Ag2CuPb [Pmn21], on the lattice of Ag2CuSn
functional: PBE+D3
density of states within about 0.2 eV of the Fermi level: 0.263 states/eV per atom

TiW [P2₁/m], +1.5% equibiaxial strain in (001)
functional: LDA
density of states within about 0.2 eV of the Fermi level: 1.153 states/eV per atom
mean Fermi velocity: 3.390 10⁵ m/s
energy relative to the unstrained cell: 5.651 meV/atom
mean in-plane stress, positive in tension: 3.902 GPa

DyNbS4 [I-4m2], at 1 GPa
functional: PBEsol
remark: doubtful
density of states within about 0.2 eV of the Fermi level: 1.131 states/eV per atom

cubic perovskite strontium cobaltite, (001)-plane biaxial strain: -3%, cell clamped out of plane
functional: rSCAN
density of states within about 0.2 eV of the Fermi level: 0.567 states/eV per atom
spin polarisation near the Fermi level: -72.80 %
largest spin moment on one atom: 2.068 μB
energy relative to the unstrained cell: 26.14 meV/atom
mean in-plane stress, positive in tension: -13.90 GPa
experiment: unstrained SrCoO3 (cubic perovskite, Pm-3m): ordered moment = 2.1 μB (polycrystal, for Co, electrochemical synthesis)

LaFeO₃ (lanthanum ferrite) [R3̄c]
functional: RPBE
density of states within about 0.2 eV of the Fermi level: 0.483 states/eV per atom
spin polarisation near the Fermi level: -59.80 %
largest spin moment on one atom: 2.799 μB
experiment: LaFeO3 (orthorhombic perovskite, Pnma): ordered moment = 4.6 μB (for Fe)

TaAg [Cmmm]
functional: vdW-DF2
density of states within about 0.2 eV of the Fermi level: 0.742 states/eV per atom
mean Fermi velocity: 5.422 10⁵ m/s

Ag₃Pd₃Sn₂ [Pmm2], at the lattice parameters of Ag₃Cu₃Sn₂
functional: LDA (VWN)
density of states within about 0.2 eV of the Fermi level: 0.395 states/eV per atom

TiSeS [P3̄m1], uniaxial strain ∥ [112̄0]: -0.8%
functional: GFN1-xTB (tight binding)
remark: doubtful: it relaxed to a cell whose proportions differ from the given one's by over 8%
density of states within about 0.2 eV of the Fermi level: 0.595 states/eV per atom
energy relative to the unstrained cell: 0.166 meV/atom
uniaxial stress, positive in tension: -0.691 GPa

WO2 [Fm-3m], at 6 GPa
functional: r2SCAN
density of states within about 0.2 eV of the Fermi level: 1.489 states/eV per atom
mean Fermi velocity: 2.012 10⁵ m/s

hcp Ni [P63/mmc], +1.5% biaxial strain in the (0001) plane
functional: revPBE
density of states within about 0.2 eV of the Fermi level: 2.152 states/eV per atom
spin polarisation near the Fermi level: -84.07 %
largest spin moment on one atom: 0.663 μB
energy relative to the unstrained cell: 4.016 meV/atom
mean in-plane stress, positive in tension: 4.475 GPa
experiment: unstrained Ni (fcc, Fm-3m): ordered moment = 0.6 μB (for Ni, 0 K, neutron diffraction)

Hf₂Nb [P3̄m1]
functional: PBE
density of states within about 0.2 eV of the Fermi level: 0.972 states/eV per atom

Mn₂Fe₃Co₃ [Pmm2]
functional: LDA
density of states within about 0.2 eV of the Fermi level: 1.320 states/eV per atom
spin polarisation near the Fermi level: 11.77 %
largest spin moment on one atom: 0.887 μB

Nd₂Li₃Ag [R3̄m], uniaxial strain ∥ [0001]: +2%
functional: PBEsol
remark: doubtful: the cells may be in different spin or electronic states, so their differences needn't come from the stated change
density of states within about 0.2 eV of the Fermi level: 2.667 states/eV per atom
spin polarisation near the Fermi level: 73.32 %
largest spin moment on one atom: 3.420 μB
energy relative to the unstrained cell: -1.547 meV/atom

PdNiGe2 [P21/m], +1% biaxial strain in the (001) plane
functional: PBEsol
density of states within about 0.2 eV of the Fermi level: 0.310 states/eV per atom
energy relative to the unstrained cell: 1.613 meV/atom
mean in-plane stress, positive in tension: 1.868 GPa

WVS₄ [P6̄m2], at the lattice parameters of WMoS₄
functional: r2SCAN
density of states within about 0.2 eV of the Fermi level: 0.155 states/eV per atom
spin polarisation near the Fermi level: -70.95 %
largest spin moment on one atom: 0.962 μB

ordered Hf₀.₅Zr₀.₅N [P6̄m2], uniaxial strain ∥ [11̄00]: -1.6%
functional: PBEsol
density of states within about 0.2 eV of the Fermi level: 0.264 states/eV per atom
energy relative to the unstrained cell: 4.374 meV/atom
uniaxial stress, positive in tension: -7.509 GPa